Within r²SCAN+D3(BJ), NaH2N (P-42_1m) ((001) in-plane biaxial strain of -1%) is found to have a volume of 9 Å³ per atom. Experiment gives unstrained NaH2N (Fddd) a volume of 11.79 Å³/atom (diffraction).
PdCu2 (C2/m) (+1.2% uniaxial strain along [100]) was studied in r²SCAN+D3(BJ)-ATM, where its volume equals 13 Å³ per atom.